- W2S3Se (space group Pm): PBE+D3(BJ) lattice parameter along the a axis 5.515 Å, lattice constant b 3.187 Å, lattice constant c 6.401 Å, mass density 8.359 g cm⁻³, average nearest-neighbor distance ⟨d_NN⟩ 2.428 Å, angle between the a and c axes of the conventional cell 106.6 °
- Mn2SeO4F2 (space group C2/c, monoclinic): PBE+U lattice parameter along the a axis 12.09 Å, lattice constant b 4.877 Å, lattice constant c 8.070 Å, angle between the a and c axes of the conventional cell 115.5 °
- hexagonal BaVSe3: DFT (PBE) lattice parameter along the a axis 7.016 Å, lattice constant c 6.003 Å, mass density 5.518 g cm⁻³, average nearest-neighbor distance ⟨d_NN⟩ 2.719 Å, distance from barium to the closest atom in its first coordination shell 3.508 Å, longest center-to-vertex distance in the Ba coordination polyhedron 3.620 Å [measured: a = 6.999, c = 5.862 Å (295 K)]
- TbSc2NiC4 (space group C2/m, monoclinic): DFT (PBE) lattice parameter along the a axis 12.77 Å, lattice constant b 4.442 Å, lattice constant c 7.104 Å, angle between the a and c axes of the conventional cell 106.0 °
- Sc3RuIr2P3 (space group Amm2), +1% biaxial strain in the (010) plane: DFT (PBEsol) lattice parameter along the a axis 3.833 Å, lattice constant b 10.92 Å, lattice constant c 6.418 Å, mass density 8.817 g cm⁻³, average nearest-neighbor distance ⟨d_NN⟩ 2.509 Å, distance from phosphorus to the closest atom in its first coordination shell 2.433 Å
- Sn2PbSi5 (space group Cmm2), -2% biaxial strain in the (001) plane: DFT (r2SCAN) lattice parameter along the a axis 8.082 Å, lattice constant b 8.198 Å, lattice constant c 6.029 Å, mass density 4.864 g cm⁻³, average nearest-neighbor distance ⟨d_NN⟩ 2.468 Å, distance from lead to the closest atom in its first coordination shell 2.598 Å
- collinsite (Ca2MgH4P2O10): DFT (PBEsol) lattice parameter along the a axis 5.442 Å, lattice constant b 5.704 Å, lattice constant c 6.782 Å, mass density 2.983 g cm⁻³, average nearest-neighbor distance ⟨d_NN⟩ 1.485 Å, distance from calcium to the closest atom in its first coordination shell 2.361 Å [measured: a = 5.734, b = 6.78, c = 5.441 Å (single crystal, single-crystal diffractometry, on the paper's own axes), density = 2.99 g/cm³ (collinsite, single crystal, measured specific gravity, may contain some Fe)]
- ordered GeS0.5Se0.5 (space group P21/m, monoclinic): rev-vdW-DF2 lattice parameter along the a axis 4.356 Å, lattice constant b 3.789 Å, lattice constant c 10.75 Å, mass density 4.796 g cm⁻³, average nearest-neighbor distance ⟨d_NN⟩ 2.495 Å, angle between the a and c axes of the conventional cell 90.63 °
- NaCoFeF6 (space group P42nm, tetragonal): PBE+U lattice parameter along the a axis 4.883 Å, lattice constant c 9.609 Å
- SiGe (space group P-6m2): DFT (PBEsol) lattice parameter along the a axis 3.902 Å, lattice constant c 6.442 Å, mass density 3.937 g cm⁻³, average nearest-neighbor distance ⟨d_NN⟩ 2.378 Å, distance from silicon to the closest atom in its first coordination shell 2.363 Å, longest center-to-vertex distance in the Si coordination polyhedron 2.394 Å
- Ag3Cu3Sn2 (space group Amm2): DFT (PBEsol) lattice parameter along the a axis 4.456 Å, lattice constant b 5.787 Å, lattice constant c 10.05 Å, mass density 9.635 g cm⁻³, average nearest-neighbor distance ⟨d_NN⟩ 2.716 Å, distance from silver to the closest atom in its first coordination shell 2.732 Å
- GaAlO3 (space group R3c): DFT-LDA lattice parameter along the a axis 4.851 Å, lattice constant c 13.09 Å, mass density 5.405 g cm⁻³, average nearest-neighbor distance ⟨d_NN⟩ 1.871 Å, distance from oxygen to the closest atom in its first coordination shell 1.863 Å, longest center-to-vertex distance in the O coordination polyhedron 2.072 Å
- ordered W0.875Mo0.125 (space group P-4m2, tetragonal), -0.8% [001] uniaxial strain: DFT (PBE) lattice parameter along the a axis 5.093 Å, lattice constant c 5.024 Å, mass density 17.62 g cm⁻³, average nearest-neighbor distance ⟨d_NN⟩ 2.604 Å, distance from tungsten to the closest atom in its first coordination shell 2.512 Å, longest center-to-vertex distance in the W coordination polyhedron 3.114 Å
- cuprite (dicopper oxide): DFT (PBEsol) lattice parameter along the a axis 4.232 Å, mass density 6.270 g cm⁻³, average nearest-neighbor distance ⟨d_NN⟩ 1.832 Å [measured: a = 4.26 Å (cubic), density = 6 g/cm³ (cubic, 298 K)]
- GaAl5P3Sb3 (space group Cm, monoclinic): DFT-LDA lattice parameter along the a axis 21.18 Å, lattice constant b 4.085 Å, lattice constant c 7.102 Å, mass density 3.797 g cm⁻³, average nearest-neighbor distance ⟨d_NN⟩ 2.433 Å, angle between the a and c axes of the conventional cell 109.3 °
- SnWS3Se (space group P3m1), +1% biaxial strain in the (0001) plane: r2SCAN+D3(BJ) lattice parameter along the a axis 3.436 Å, lattice constant c 12.36 Å, mass density 6.276 g cm⁻³, average nearest-neighbor distance ⟨d_NN⟩ 2.529 Å, distance from tin to the closest atom in its first coordination shell 2.556 Å, longest center-to-vertex distance in the Sn coordination polyhedron 2.562 Å
- BaSrMn2O6 (space group P-6m2), no spin: DFT (PBEsol) lattice parameter along the a axis 5.515 Å, lattice constant c 4.707 Å, mass density 5.770 g cm⁻³, average nearest-neighbor distance ⟨d_NN⟩ 2.048 Å
- GeSi5N8 (space group Pm), -2.4% biaxial strain in the (100) plane: DFT (PBEsol) lattice parameter along the a axis 7.738 Å, lattice constant b 2.868 Å, lattice constant c 7.516 Å, mass density 3.691 g cm⁻³, average nearest-neighbor distance ⟨d_NN⟩ 1.725 Å, distance from germanium to the closest atom in its first coordination shell 1.777 Å
- GaBNP (space group P3m1, trigonal), P = 5 GPa: DFT (PBE) lattice parameter along the a axis 3.175 Å, lattice constant c 5.345 Å, mass density 4.467 g cm⁻³, average nearest-neighbor distance ⟨d_NN⟩ 1.772 Å
- BaAgBi (space group P63/mmc, hexagonal): DFT (PBEsol) lattice parameter along the a axis 4.920 Å, lattice constant c 9.138 Å, mass density 7.875 g cm⁻³, average nearest-neighbor distance ⟨d_NN⟩ 3.109 Å [measured: a = 4.949, c = 9.132 Å (powder XRD)]
- Cs4BaBr6 (space group R-3c): DFT (PBE) lattice parameter along the a axis 14.30 Å, lattice constant c 17.75 Å, mass density 3.639 g cm⁻³, average nearest-neighbor distance ⟨d_NN⟩ 3.396 Å, distance from cesium to the closest atom in its first coordination shell 3.654 Å, longest center-to-vertex distance in the Cs coordination polyhedron 4.047 Å
- Ga2AsBi (space group P3m1), +1% uniaxial strain along [1-100]: DFT (PBE) lattice parameter along the a axis 4.329 Å, lattice constant c 7.102 Å, mass density 6.144 g cm⁻³, average nearest-neighbor distance ⟨d_NN⟩ 2.583 Å, distance from gallium to the closest atom in its first coordination shell 2.517 Å, longest center-to-vertex distance in the Ga coordination polyhedron 2.785 Å
- GeZnSe2 (space group P4mm), at 6 GPa: rev-vdW-DF2 lattice parameter along the a axis 4.788 Å, lattice constant c 3.486 Å, mass density 6.151 g cm⁻³
- WPb2 (space group P6222): DFT (PBEsol) lattice parameter along the a axis 5.460 Å, lattice constant c 7.554 Å, mass density 15.28 g cm⁻³, average nearest-neighbor distance ⟨d_NN⟩ 2.958 Å, distance from lead to the closest atom in its first coordination shell 2.958 Å, longest center-to-vertex distance in the Pb coordination polyhedron 3.774 Å